DFT results

A Zn substitutional on Al in alpha-Al<sub>2</sub>O<sub>3</sub> (charge -1, no free-carrier scattering, 1e20 defects/cm³, averaged over directions) was studied in HSE06 (partly with r2SCAN force constants) + T-matrix and Boltzmann transport (remark: the same calculation in r2SCAN missed its lab check on dopants that give free carriers; the defect's scattering is probably a little low), where its lattice thermal conductivity at 200 K equals 51.3 W/(m K), its lattice thermal conductivity at 400 K equals 22.0 W/(m K) and its lattice thermal conductivity at 600 K equals 14.7 W/(m K).
A Ge substitutional on C in 4H-SiC (4H polytype, hexagonal (h) C site, neutral, 1e20 defects/cm³, averaged over directions) was studied in r2SCAN + T-matrix and Boltzmann transport (remark: this method missed its lab check), where its lattice thermal conductivity at 200 K equals 304 W/(m K), its lattice thermal conductivity at 400 K equals 134 W/(m K) and its lattice thermal conductivity at 600 K equals 91.6 W/(m K).
A H substitutional on N in AlN (neutral, H relaxed off the site, like an interstitial beside a vacancy, 1e20 defects/cm³, averaged over directions) was studied in PBEsol (partly with r2SCAN force constants) + T-matrix and Boltzmann transport (remark: the same calculation in r2SCAN missed its lab check), where its lattice thermal conductivity at 200 K equals 176 W/(m K), its lattice thermal conductivity at 400 K equals 101 W/(m K) and its lattice thermal conductivity at 600 K equals 73.0 W/(m K).
A Sr substitutional on Mg in MgO (neutral, 1e20 defects/cm³) was studied in r2SCAN + T-matrix and Boltzmann transport (remark: this method missed its lab check), where its lattice thermal conductivity at 200 K equals 57.0 W/(m K), its lattice thermal conductivity at 400 K equals 30.2 W/(m K) and its lattice thermal conductivity at 600 K equals 20.2 W/(m K).
Within HSE06 (partly with r2SCAN force constants) + T-matrix and Boltzmann transport, a substitutional N dopant in Si (neutral, 1 unpaired electron, N relaxed off the site, 1e20 defects/cm³) (remark: the same calculation in r2SCAN missed its lab check; leaves out scattering by the defect's spin or reorientation; from a small supercell, whose images affect the defect strongly) is found to have a lattice thermal conductivity at 200 K of 140 W/(m K), a lattice thermal conductivity at 400 K of 71.6 W/(m K) and a lattice thermal conductivity at 600 K of 49.7 W/(m K).
Within HSE06 (partly with r2SCAN force constants) + T-matrix and Boltzmann transport, a H substitutional on N in beta-Si<sub>3</sub>N<sub>4</sub> (2c (on the threefold axis) N site, charge +2, no free-carrier scattering, 1e20 defects/cm³, averaged over directions) (remark: the same calculation in r2SCAN missed its lab check on dopants that give free carriers; the defect's scattering is probably a little low; this method makes the pure crystal's conductivity far too high; rough, as a distortion around the defect is nearly unstable) is found to have a lattice thermal conductivity at 200 K of 135 W/(m K), a lattice thermal conductivity at 400 K of 73.3 W/(m K) and a lattice thermal conductivity at 600 K of 51.9 W/(m K).
Within r2SCAN + T-matrix and Boltzmann transport, P on Ga's site in ZnInGaO4 [R3m] (ordered model, charge +2, no free-carrier scattering, 1e20 defects/cm³, averaged over directions) (remark: this method missed its lab check on dopants that give free carriers; the defect's scattering is probably a little low; the real, disordered material conducts heat much less well) is found to have a lattice thermal conductivity at 200 K of 34.5 W/(m K), a lattice thermal conductivity at 400 K of 15.3 W/(m K) and a lattice thermal conductivity at 600 K of 10.0 W/(m K).
Within HSE06 (partly with r2SCAN force constants) + T-matrix and Boltzmann transport, a substitutional Ti dopant in Ge (neutral, 1e20 defects/cm³) (remark: the same calculation in r2SCAN missed its lab check; from a small supercell, whose images affect the defect strongly) is found to have a lattice thermal conductivity at 200 K of 50.2 W/(m K), a lattice thermal conductivity at 400 K of 29.2 W/(m K) and a lattice thermal conductivity at 600 K of 20.8 W/(m K).
A P substitutional on Al in AlAs (neutral, 1e20 defects/cm³) was studied in PBEsol (partly with r2SCAN force constants) + T-matrix and Boltzmann transport (remark: the same calculation in r2SCAN missed its lab check; from a small supercell, whose images affect the defect strongly; the force constants are rough), where its lattice thermal conductivity at 200 K equals 30.7 W/(m K), its lattice thermal conductivity at 400 K equals 19.2 W/(m K) and its lattice thermal conductivity at 600 K equals 13.9 W/(m K).
Within r2SCAN + T-matrix and Boltzmann transport, Er on In's site in bixbyite In2O3 [Ia-3] (C2-symmetric In site, neutral, 1e20 defects/cm³) (remark: this method missed its lab check) is found to have a lattice thermal conductivity at 200 K of 21.6 W/(m K), a lattice thermal conductivity at 400 K of 9.36 W/(m K) and a lattice thermal conductivity at 600 K of 6.22 W/(m K).
Interstitial F in zinc-blende GaP [F-43m] (charge -1, no free-carrier scattering, 1e20 defects/cm³) was studied in PBEsol (partly with r2SCAN force constants) + T-matrix and Boltzmann transport (remark: the same calculation in r2SCAN missed its lab check on dopants that give free carriers; the defect's scattering is probably a little low), where its lattice thermal conductivity at 200 K equals 69.5 W/(m K), its lattice thermal conductivity at 400 K equals 36.4 W/(m K) and its lattice thermal conductivity at 600 K equals 24.9 W/(m K).
A B substitutional on As in InAs (charge -2, no free-carrier scattering, 1e20 defects/cm³) was studied in r2SCAN + T-matrix and Boltzmann transport (remark: this method missed its lab check on dopants that give free carriers; the defect's scattering is probably a little low; the host's gap nearly or wholly closes in this functional), where its lattice thermal conductivity at 200 K equals 26.6 W/(m K), its lattice thermal conductivity at 400 K equals 13.4 W/(m K) and its lattice thermal conductivity at 600 K equals 8.59 W/(m K).
A vacancy on the O sublattice of monoclinic HfO<sub>2</sub> [P2<sub>1</sub>/c] (fourfold O site, neutral, 1e20 defects/cm³, averaged over directions) was studied in HSE06 (partly with r2SCAN force constants) + T-matrix and Boltzmann transport (remark: the same calculation in r2SCAN missed its lab check; the host's anharmonic force constants fit less well than usual; a lower structure may have been missed; this charge state may not be the stable one), where its lattice thermal conductivity at 200 K equals 19.6 W/(m K), its lattice thermal conductivity at 400 K equals 9.13 W/(m K) and its lattice thermal conductivity at 600 K equals 6.17 W/(m K).
Experiment gives Ga2O3 (β, C2/m) a thermal conductivity of 0.2 W/(cm K), or 20 W/(m K). Within r2SCAN + Boltzmann transport (3- and 4-phonon and isotope scattering), corundum-type Ga<sub>2</sub>O<sub>3</sub> (averaged over directions) (remark: not checked against measurements) is found to have a lattice thermal conductivity at 200 K of 28.3 W/(m K), a lattice thermal conductivity at 300 K of 16.3 W/(m K), a lattice thermal conductivity at 400 K of 11.7 W/(m K) and a lattice thermal conductivity at 600 K of 7.52 W/(m K).
Within HSE06 (partly with r2SCAN force constants) + T-matrix and Boltzmann transport, W on Ga's site in zinc-blende GaAs [F-43m] (charge +1, 2 unpaired electrons, no free-carrier scattering, 1e20 defects/cm³) (remark: the same calculation in r2SCAN missed its lab check on dopants that give free carriers; the defect's scattering is probably a little low; leaves out scattering by the defect's spin or reorientation) is found to have a lattice thermal conductivity at 200 K of 36.6 W/(m K), a lattice thermal conductivity at 400 K of 21.1 W/(m K) and a lattice thermal conductivity at 600 K of 14.9 W/(m K).
A Zr substitutional on B in BN [F-43m] (charge +1, no free-carrier scattering, 1e20 defects/cm³) was studied in r2SCAN + T-matrix and Boltzmann transport (remark: this method missed its lab check on dopants that give free carriers; the defect's scattering is probably a little low), where its lattice thermal conductivity at 200 K equals 326 W/(m K), its lattice thermal conductivity at 400 K equals 257 W/(m K) and its lattice thermal conductivity at 600 K equals 229 W/(m K).
A Cu interstitial defect in C [Fd-3m] (charge +1, no free-carrier scattering, 1e20 defects/cm³) was studied in r2SCAN + T-matrix and Boltzmann transport (remark: this method missed its lab check on dopants that give free carriers; may not be converged in the phonon mesh; rough, as a distortion around the defect is nearly unstable), where its lattice thermal conductivity at 200 K equals 272 W/(m K), its lattice thermal conductivity at 400 K equals 298 W/(m K) and its lattice thermal conductivity at 600 K equals 296 W/(m K).
A Ta substitutional on Si in zinc-blende GeSi [F-43m] (ordered model, charge +1, Ta relaxed off the site, like an interstitial beside a vacancy, no free-carrier scattering, 1e20 defects/cm³) was studied in HSE06 (partly with r2SCAN force constants) + T-matrix and Boltzmann transport (remark: the same calculation in r2SCAN missed its lab check on dopants that give free carriers; from a small supercell, whose images affect the defect strongly; the real, disordered material conducts heat much less well), where its lattice thermal conductivity at 200 K equals 41.1 W/(m K), its lattice thermal conductivity at 400 K equals 24.3 W/(m K) and its lattice thermal conductivity at 600 K equals 19.0 W/(m K).
In the lab, GaN (P63mc) shows a thermal conductivity of 210 W/(m K) (300 K). Within r2SCAN + Boltzmann transport (3- and 4-phonon and isotope scattering), GaN (averaged over directions) (remark: only informally compared with measurements) is found to have a lattice thermal conductivity at 200 K of 399 W/(m K), a lattice thermal conductivity at 300 K of 240 W/(m K), a lattice thermal conductivity at 400 K of 171 W/(m K) and a lattice thermal conductivity at 600 K of 107 W/(m K).
Mg on In's site in zinc-blende InP [F-43m] (charge -1, no free-carrier scattering, 1e20 defects/cm³) was studied in HSE06 (partly with r2SCAN force constants) + T-matrix and Boltzmann transport (remark: the same calculation in r2SCAN missed its lab check on dopants that give free carriers; the defect's scattering is probably a little low; the change in the bonds probably reaches beyond the atoms calculated), where its lattice thermal conductivity at 200 K equals 48.2 W/(m K), its lattice thermal conductivity at 400 K equals 27.2 W/(m K) and its lattice thermal conductivity at 600 K equals 18.7 W/(m K).
A Si interstitial defect in c-BAs (charge +2, no free-carrier scattering, 1e20 defects/cm³) was studied in r2SCAN + T-matrix and Boltzmann transport (remark: this method missed its lab check on dopants that give free carriers), where its lattice thermal conductivity at 200 K equals 201 W/(m K), its lattice thermal conductivity at 400 K equals 107 W/(m K) and its lattice thermal conductivity at 600 K equals 81.0 W/(m K).
A Cu substitutional on Al in zinc-blende AlP (charge -2, no free-carrier scattering, 1e20 defects/cm³) was studied in HSE06 (partly with r2SCAN force constants) + T-matrix and Boltzmann transport (remark: the same calculation in r2SCAN missed its lab check on dopants that give free carriers; the defect's scattering is probably a little low), where its lattice thermal conductivity at 200 K equals 70.9 W/(m K), its lattice thermal conductivity at 400 K equals 38.9 W/(m K) and its lattice thermal conductivity at 600 K equals 27.7 W/(m K).
Within r2SCAN + T-matrix and Boltzmann transport, an As substitutional on Al in AlSb (neutral, 1e20 defects/cm³) (remark: this method missed its lab check) is found to have a lattice thermal conductivity at 200 K of 27.3 W/(m K), a lattice thermal conductivity at 400 K of 17.4 W/(m K) and a lattice thermal conductivity at 600 K of 12.7 W/(m K).